First-principles data

crystal & symmetry & system & method & V/N [Å^3/atom] & measured \\
\hline
K6TaNbO16 & C2 & -3% biaxial strain in the (001) plane & DFT (PBE) & 15.5 & - \\
NbW2Mo & P2/m & -1% biaxial strain in the (001) plane & AM05 & 15.7 & - \\
SnGe3Se2Te2 & C2/m & - & DFT (PBEsol) & 24.7 & - \\
CoNi7Si3Ge & Pm & +1.2% uniaxial strain along [001] & DFT (PBEsol) & 10.8 & - \\
TaWS4 & P-6m2 & +3% biaxial strain in the (0001) plane & PBE+D3(BJ) & 19.1 & - \\
MgAl4GeN6 & Cm & - & DFT (PBEsol) & 10.9 & - \\
ordered Ta0.5Nb0.5Ru & P4/mmm & - & revPBE & 16.3 & - \\
ZrMo3Te8 & Pm & +2.4% uniaxial strain along [001] & rVV10 & 27.6 & - \\
TaP & I41md & - & PET-MAD-S 1.6 (machine-learned potential) & 15.7 & - \\
ZrTi4N5 & Immm & at 3 GPa & DFT (PBEsol) & 9.7 & - \\
HfTiVN3 & I4mm & +1.2% biaxial strain in the (001) plane & DFT (r2SCAN) & 10.3 & - \\
CsCl-type CsAu & Pm-3m & +2% uniaxial strain along [110] & DFT (PBE) & 42.2 & unstrained CsAu (Pm-3m): volume = 38.60 Å³/atom (293 K, diffraction) \\
MnVAsP & P3m1 & - & DFT (PBEsol) & 13.4 & - \\
SnGe3Se4 & Cm & - & vdW-DF-cx & 24.5 & - \\
Ge5SSe2Te2 & P1 & Cm order with 40% unlike pairs & DFT (r2SCAN) & 25.3 & - \\
zinc-blende gallium monoarsenide & - & +2% biaxial strain in the (110) plane & PBE+D3 & 24.5 & unstrained GaAs (F-43m): volume = 22.59 Å³/atom (diffraction) \\
ordered Ge0.375Si0.625 & Pmm2 & +2% biaxial strain in the (001) plane & DFT (PBEsol) & 21.6 & - \\
TiNbCo4 & F-43m & - & revPBE & 12.7 & - \\
Co2Ag2Al3 & Cm & -1% uniaxial strain along [001] & PET-OMat-S (machine-learned potential) & 14.7 & - \\
WTa2 & P-3m1 & - & MACE-MPA-0 (machine-learned potential) & 17.7 & - \\
theta-Al2O3 & C2/m & - & PET-OMat-S (machine-learned potential) & 9.6 & volume = 9.37 Å³/atom (diffraction) \\
MgHgZn2Te4 & P-4m2 & - & MACE-MPA-0 (machine-learned potential) & 32.7 & - \\
CsKGe2Br6 & Pm & -3% uniaxial strain along [100] & DFT (r2SCAN) & 36.2 & - \\
PbGe5 & P21 & - & DFT (PBE) & 24.2 & - \\